ZrTiN2 (space group P-6m2); DFT-r2SCAN; phonon contribution to the basal-plane electrical resistivity at 300 K: 31.05 uOhm cm; ρc (phonon-limited, 300 K): 12.23 uOhm cm; electron-phonon coupling constant λ: 0.386; electron mean free path λ (300 K): 7.886 nm
WMoAgAl5 (space group P4/mmm); DFT-PBEsol (remark: doubtful); phonon contribution to the basal-plane electrical resistivity at 300 K: 36.78 uOhm cm; ρc (phonon-limited, 300 K): 23.11 uOhm cm; electron-phonon coupling constant λ: 0.181; electron mean free path λ (300 K): 21.73 nm
WMoGe4 (space group P4/mmm); DFT-PBEsol (remark: doubtful); phonon contribution to the basal-plane electrical resistivity at 300 K: 46.00 uOhm cm; ρc (phonon-limited, 300 K): 26.00 uOhm cm; electron-phonon coupling constant λ: 0.367; electron mean free path λ (300 K): 9.393 nm
L12 Ni3Ge, +2.4% uniaxial strain along [111]; DFT-PBEsol (remark: doubtful); phonon contribution to the basal-plane electrical resistivity at 300 K: 38.06 uOhm cm; ρc (phonon-limited, 300 K): 41.02 uOhm cm; electron-phonon coupling constant λ: 0.105; electron mean free path λ (300 K): 11.84 nm
Pt2Ga3 (space group P-3m1), +1.5% biaxial strain in the (0001) plane; DFT-PBEsol; phonon contribution to the basal-plane electrical resistivity at 300 K: 14.78 uOhm cm; ρc (phonon-limited, 300 K): 25.03 uOhm cm; electron-phonon coupling constant λ: 0.410; electron mean free path λ (300 K): 10.46 nm
CoRuAl2 (space group P4/mmm), 1 + 1 superlattice; DFT-PBEsol; phonon contribution to the basal-plane electrical resistivity at 300 K: 9.906 uOhm cm; ρc (phonon-limited, 300 K): 8.874 uOhm cm; electron-phonon coupling constant λ: 0.225; electron mean free path λ (300 K): 12.26 nm
AlB2-type HfB2 (space group P6/mmm), -1.6% uniaxial strain along [0001]; DFT-PBEsol; phonon contribution to the basal-plane electrical resistivity at 300 K: 4.308 uOhm cm; ρc (phonon-limited, 300 K): 5.412 uOhm cm; electron-phonon coupling constant λ: 0.121; electron mean free path λ (300 K): 50.56 nm [observed: unstrained HfB2 (P6/mmm): resistivity = 10 μΩ cm, resistivity = 8.8 μΩ cm (293 K)]
NbMo2Al (space group P4/mmm); DFT-PBEsol; phonon contribution to the basal-plane electrical resistivity at 300 K: 80.14 uOhm cm; ρc (phonon-limited, 300 K): 29.91 uOhm cm; electron-phonon coupling constant λ: 1.001; electron mean free path λ (300 K): 2.385 nm
SrRh2P2 (space group I4/mmm); DFT-PBEsol; phonon contribution to the basal-plane electrical resistivity at 300 K: 31.70 uOhm cm; ρc (phonon-limited, 300 K): 31.98 uOhm cm; electron-phonon coupling constant λ: 0.506; electron mean free path λ (300 K): 4.683 nm
NbRu2Al (space group P4/mmm); DFT-r2SCAN; phonon contribution to the basal-plane electrical resistivity at 300 K: 11.17 uOhm cm; ρc (phonon-limited, 300 K): 25.82 uOhm cm; electron-phonon coupling constant λ: 0.278; electron mean free path λ (300 K): 24.88 nm
NaCl-type yttrium monoselenide, -1% biaxial strain in the (001) plane; DFT-r2SCAN; phonon contribution to the basal-plane electrical resistivity at 300 K: 36.39 uOhm cm; ρc (phonon-limited, 300 K): 47.60 uOhm cm; electron-phonon coupling constant λ: 1.178; electron mean free path λ (300 K): 2.912 nm
aluminium diboride (space group P6/mmm); DFT-r2SCAN; phonon contribution to the basal-plane electrical resistivity at 300 K: 4.215 uOhm cm; ρc (phonon-limited, 300 K): 3.555 uOhm cm; electron-phonon coupling constant λ: 0.477; electron mean free path λ (300 K): 27.26 nm
Zr2Ni (space group I4/mcm); DFT-r2SCAN; phonon contribution to the basal-plane electrical resistivity at 300 K: 74.78 uOhm cm; ρc (phonon-limited, 300 K): 110.2 uOhm cm; electron-phonon coupling constant λ: 0.751; electron mean free path λ (300 K): 2.197 nm
fcc calcium metal, -3% biaxial strain in the (001) plane; DFT-r2SCAN; phonon contribution to the basal-plane electrical resistivity at 300 K: 6.859 uOhm cm; ρc (phonon-limited, 300 K): 6.689 uOhm cm; electron mean free path λ (300 K): 21.32 nm [observed: unstrained Ca (Fm-3m): resistivity = 3.36 μΩ cm (electrical conductivity), resistivity = 3.45 μΩ cm (298 K)]
Hf2Ge (space group I4/mcm), +1.5% biaxial strain in the (001) plane; DFT-PBEsol (remark: doubtful); phonon contribution to the basal-plane electrical resistivity at 300 K: 41.31 uOhm cm; ρc (phonon-limited, 300 K): 16.34 uOhm cm; electron-phonon coupling constant λ: 0.307; electron mean free path λ (300 K): 8.545 nm [observed: unstrained Hf2Ge (I4/mcm): resistivity = 40 μΩ cm (polycrystal, 293 K, four-probe)]
Cu (space group Fm-3m), -0.75% biaxial strain in the (001) plane; DFT-r2SCAN; phonon contribution to the basal-plane electrical resistivity at 300 K: 1.693 uOhm cm; ρc (phonon-limited, 300 K): 1.687 uOhm cm; electron-phonon coupling constant λ: 0.125; electron mean free path λ (300 K): 40.08 nm [observed: unstrained Cu (Fm-3m): resistivity = 1.72 μΩ cm (bulk), resistivity = 1.67 μΩ cm (pure copper), electron–phonon coupling constant = 0.08 (femtosecond pump-probe reflectivity)]
hcp metallic lithium; DFT-r2SCAN; phonon contribution to the basal-plane electrical resistivity at 300 K: 9.031 uOhm cm; ρc (phonon-limited, 300 K): 9.219 uOhm cm; electron-phonon coupling constant λ: 0.369; electron mean free path λ (300 K): 11.60 nm [observed: Li (Im-3m): resistivity = 9.35 μΩ cm (298 K); Li (bcc, Im-3m): resistivity = 8.5 μΩ cm (273 K, limit for highest purity, annealed); Li (phase not stated): electron–phonon coupling constant = 0.25 (point-contact (transport-like) lambda, free-electron model, point-contact spectroscopy)]
LaIrSi3 (space group I4mm), +2% biaxial strain in the (001) plane; DFT-PBEsol; phonon contribution to the basal-plane electrical resistivity at 300 K: 29.07 uOhm cm; ρc (phonon-limited, 300 K): 26.31 uOhm cm; electron-phonon coupling constant λ: 0.415; electron mean free path λ (300 K): 7.223 nm [observed: unstrained LaIrSi3 (BaNiSn3-type tetragonal, I4mm): electron–phonon coupling constant = 0.41 (ceramic, by McMillan's formula, McMillan inversion of heat capacity data)]
TiW2 (space group P-3m1); DFT-PBEsol; phonon contribution to the basal-plane electrical resistivity at 300 K: 14.10 uOhm cm; ρc (phonon-limited, 300 K): 15.32 uOhm cm; electron-phonon coupling constant λ: 0.464; electron mean free path λ (300 K): 5.476 nm
B1 scandium monoarsenide, -1% biaxial strain in the (001) plane; DFT-r2SCAN; phonon contribution to the basal-plane electrical resistivity at 300 K: 15.69 uOhm cm; ρc (phonon-limited, 300 K): 17.07 uOhm cm; electron-phonon coupling constant λ: 0.100; electron mean free path λ (300 K): 32.15 nm [observed: unstrained ScAs (Fm-3m): resistivity = 219 μΩ cm (powder, 300 K, four-lead)]
TaZr2C2N (space group P3m1), on the lattice of HfZr2C2N; DFT-PBEsol; phonon contribution to the basal-plane electrical resistivity at 300 K: 38.13 uOhm cm; ρc (phonon-limited, 300 K): 42.24 uOhm cm; electron-phonon coupling constant λ: 0.872; electron mean free path λ (300 K): 3.323 nm
NiAs-type PtSn, -2.4% biaxial strain in the (0001) plane; DFT-PBEsol; phonon contribution to the basal-plane electrical resistivity at 300 K: 6.732 uOhm cm; ρc (phonon-limited, 300 K): 13.70 uOhm cm; electron-phonon coupling constant λ: 0.364; electron mean free path λ (300 K): 13.59 nm
HfZrC2 (space group P4/nmm), 2 + 2 superlattice; DFT-PBEsol; phonon contribution to the basal-plane electrical resistivity at 300 K: 16.71 uOhm cm; ρc (phonon-limited, 300 K): 15.71 uOhm cm; electron-phonon coupling constant λ: 0.173; electron mean free path λ (300 K): 22.40 nm
Ti2CN (space group P4/mmm), 1 + 1 superlattice; DFT-r2SCAN; phonon contribution to the basal-plane electrical resistivity at 300 K: 16.63 uOhm cm; ρc (phonon-limited, 300 K): 14.00 uOhm cm; electron-phonon coupling constant λ: 0.490; electron mean free path λ (300 K): 6.594 nm